formula, space group, case, theory, remark, result, experiment
wolframite NiWO4, -, "As incorporated on the W sublattice (AsW), 12.5% As substitution", PBEsol, not the ground state, calculated width of the largest electronic gap close to E_F 0.219 eV; calculated occupied-unoccupied gap 0.000 eV, "undoped NiWO4 (wolframite, P2/c): band gap 2.97 eV"
CsLaTe2, P63/mmc, "neutral Te self-interstitial (Te_i), 32-atom supercell", r²SCAN, -, calculated width of the largest electronic gap close to E_F 1.606 eV; calculated occupied-unoccupied gap 1.606 eV, -
LaAuOS, Cmme, -, HSE06, -, calculated width of the largest electronic gap close to E_F 1.606 eV; calculated occupied-unoccupied gap 1.606 eV, -
Ba3MnNb2O9, P-3m1, "neutral O vacancy defect (VO) (next to 2 Nb), 30-atom supercell", HSE06, "doubtful: the moment doesn't fit the electron count, so bands are partly filled on this k-mesh", calculated width of the largest electronic gap close to E_F 0.640 eV; calculated occupied-unoccupied gap 0.000 eV; total magnetization of the cell 8.5 μB; max. atomic spin moment m_s 4.513 μB, -
α-Cu3V2O8, -, "Bi incorporated on the Cu sublattice (Bi_Cu) (4-fold site), substitution level 1/6", HSE06, doubtful, calculated width of the largest electronic gap close to E_F 1.994 eV, "undoped Cu3V2O8 (P-1): band gap 2.18 eV (powder, diffuse reflectance)"
ordered Sr0.75Ca0.25O, Cmmm, "Ba incorporated on the Ca sublattice (BaCa), substitution level 1/4", HSE06, -, calculated width of the largest electronic gap close to E_F 4.593 eV; calculated occupied-unoccupied gap 4.593 eV, -
trigonal silver fulminate (AgNCO), R-3, "Li substituting for Ag, 1 in 6", CAM-B3LYP, -, calculated width of the largest electronic gap close to E_F 7.614 eV; calculated occupied-unoccupied gap 7.614 eV, -
Au4Hf2ZrSn4, Fmm2, "In incorporated on the Sn sublattice (InSn) (site 1 of 2), substitution level 1/12", HSE06, -, calculated width of the largest electronic gap close to E_F 0.368 eV; calculated occupied-unoccupied gap 0.000 eV, -
ordered Ge0.8Si0.2, I41/amd, -, HSE06, -, calculated width of the largest electronic gap close to E_F 0.929 eV; calculated occupied-unoccupied gap 0.929 eV, "Ge0.8Si0.2 (diamond, random alloy, Fd-3m): band gap 0.85 eV (300 K)"
MgAl2GeN4, Pm, "neutral Mg-on-Ge antisite, 32-atom cell", HSE06, -, calculated width of the largest electronic gap close to E_F 2.923 eV; calculated occupied-unoccupied gap 0.217 eV; total magnetization of the cell 2 μB; max. atomic spin moment m_s 0.844 μB, -
scheelite-type BaMoO4, I41/a, "Ag substituting for Mo, 1 in 4", HSE06, -, calculated width of the largest electronic gap close to E_F 1.609 eV; calculated occupied-unoccupied gap 1.609 eV; total magnetization of the cell 3 μB; max. atomic spin moment m_s 0.807 μB, "undoped BaMoO4 (scheelite, I41/a): optical gap 4.47 eV (powder, ball-milled 30 min at 850 rpm, crystallite size 27 nm, UV-Vis absorption)"
Pb7S3SeTe3, Cm, "neutral Pb vacancy defect (VPb) (site 6 of 7), 42-atom supercell", PBEsol, -, calculated width of the largest electronic gap close to E_F 0.658 eV; calculated occupied-unoccupied gap 0.000 eV, -
CuAlSnSe4, Imma, -, HSE06, -, calculated width of the largest electronic gap close to E_F 0.805 eV; calculated occupied-unoccupied gap 0.805 eV, CuAlSnSe4 (tetragonal): band gap 1.9 eV
Ti2VO5, C2/c, "Hf incorporated on the Ti sublattice (Hf_Ti), substitution level 1/8", HISS, -, calculated width of the largest electronic gap close to E_F 1.030 eV; calculated occupied-unoccupied gap 1.030 eV; total magnetization of the cell 12 μB; max. atomic spin moment m_s 2.236 μB, -
3R-AgInO2, -, "Li incorporated on the Ag sublattice (LiAg), substitution level 1/7", WC, -, calculated width of the largest electronic gap close to E_F 0.482 eV; calculated occupied-unoccupied gap 0.482 eV, "undoped AgInO2 (3-layer polytype, R-3m): band gap 2.05 eV (powder, diffuse reflectance)"
ordered Mg0.5Zn0.5Ga2O4, C2/m, "neutral O vacancy defect (VO) (next to 3 Ga and 1 Mg), 28-atom supercell", r²SCAN, -, calculated width of the largest electronic gap close to E_F 1.500 eV; calculated occupied-unoccupied gap 1.500 eV, "undoped Mg0.5Zn0.5Ga2O4 (alloy, spinel, Fd-3m): optical gap 4.75 eV (single crystal, pseudo-direct, optical absorption)"